Q: What does HSE06 give for Yb₂HfO₄ (Pbam)?
A: The calculated band gap is 1.34 eV.

Task: estimate the HSE06 result for Bi₂SbAsO₈ (P1̄).
Answer: calculated band gap 4.13 eV

Task: estimate the r²SCANh result for CdZnSiSe₄ (P222).
Answer: calculated band gap 2.35 eV

Task: estimate the GW (G0W0@r²SCAN) result for LiZrPdIn (F4̄3m) (start: r²SCAN).
Answer: calculated band gap 0.86 eV

Q: What does HSE06 give for Zn₂Sc₃SbS₈ (R3̄m)?
A: The calculated band gap is 0.72 eV.

Q: What does HSE06 give for type-II clathrate Ge (Fd3̄m) (nonmagnetic calculation)?
A: The calculated band gap is 1.40 eV.

Q: What does HSE06 give for Na2CaNb4O8 (Cmce)?
A: The calculated band gap is 2.21 eV.

Q: What does HSE06 give for LaZnSiH (P3m1)?
A: The calculated band gap is 0.32 eV.

Q: What does HSE06 give for Hf₃SnO₈ (Immm)?
A: The calculated band gap is 4.48 eV.

Q: What does r²SCAN+U give for Cu₂Pa₄O₁₁ (C2/c)?
A: The calculated band gap is 2.31 eV.

Task: estimate the r²SCANh result for CdZnHfS₄ (Imma).
Answer: calculated band gap 1.17 eV

Task: estimate the HSE06 result for calcite-type GaBO₃.
Answer: calculated band gap 6.25 eV

Task: estimate the HSE06 result for ZnCoS₂ (I4̄2d).
Answer: calculated band gap 3.22 eV

Q: What does r²SCAN+rVV10 give for Ag₂PtRh₆Ir₃Sb₉Te₁₅ (P3)?
A: The calculated band gap is 0.00 eV.

Task: estimate the r2SCAN result for Sc₃BN (Imm2).
Answer: calculated band gap 0.00 eV

Task: estimate the r2SCAN result for Na₂Ba₃Zr(PO₄)₄ (P3̄).
Answer: calculated band gap 2.97 eV

Q: What does PBEsol give for PrZn2N2 (P-3m1) (remark: 4f levels left out)?
A: The calculated band gap is 0.00 eV.

Task: estimate the r2SCAN result for La₆CuCd (P6̄).
Answer: calculated band gap 0.00 eV

Task: estimate the DD-RSH-CAM with spin-orbit coupling result for HgBe₅I₁₂ (P1).
Answer: calculated band gap 4.33 eV

As measured, BaCdGeS4 (orthorhombic, Fdd2) has a band gap of 2.58 eV.
Q: What does TASK give for BaCdGeS₄ (Ama2)?
A: The calculated band gap is 3.45 eV.

In experiments on CuAlTe2 (I-42d), the band gap is 2.06 eV (approximate).
Task: estimate the DD-RSH-CAM with spin-orbit coupling result for CuAlTe₂ (I4̄2d).
Answer: calculated band gap 2.37 eV

Measurements on TiSnO3 (R-3) find a band gap of 1.82 eV (powder, diffuse reflectance).
Task: estimate the HSE06 result for TiSnO₃ (I4/m).
Answer: calculated band gap 2.32 eV

Task: estimate the HSE06 result for Sb₃AsO₆ (P2₁).
Answer: calculated band gap 4.55 eV

Q: What does HSE06 give for PbHf₃O₈ (P4̄m2)?
A: The calculated band gap is 3.08 eV.

Task: estimate the HSE06 result for aragonite-type NdBO₃ (remark: 4f levels left out).
Answer: calculated band gap 6.38 eV

Task: estimate the HSE06 result for LiLu2AgMg8S12 (Pm).
Answer: calculated band gap 3.02 eV

Q: What does DD-r²SCANH give for MgCN₂ (R3̄m)?
A: The calculated band gap is 6.64 eV.

Q: What does GW (G0W0@r²SCAN) give for HgAl₂SnP₄ (I4̄) (start: r²SCAN)?
A: The calculated band gap is 2.01 eV.

Task: estimate the HSE06 result for CaCeAs₂ (R3̄m).
Answer: calculated band gap 1.10 eV

In the lab, Ga2Te5 (I4/m) shows a smallest direct gap of 1.36 eV (film, optical absorption corrected for scattering).
Q: What does HSE06 give for Ga₂Te₅ (I4/m)?
A: The calculated band gap is 1.51 eV.

Q: What does r2SCAN give for Sc₃VB₈ (P6/mmm)?
A: The calculated band gap is 0.00 eV.

Q: What does r²SCANh give for CaTaNF₄ (C2/c)?
A: The calculated band gap is 2.89 eV.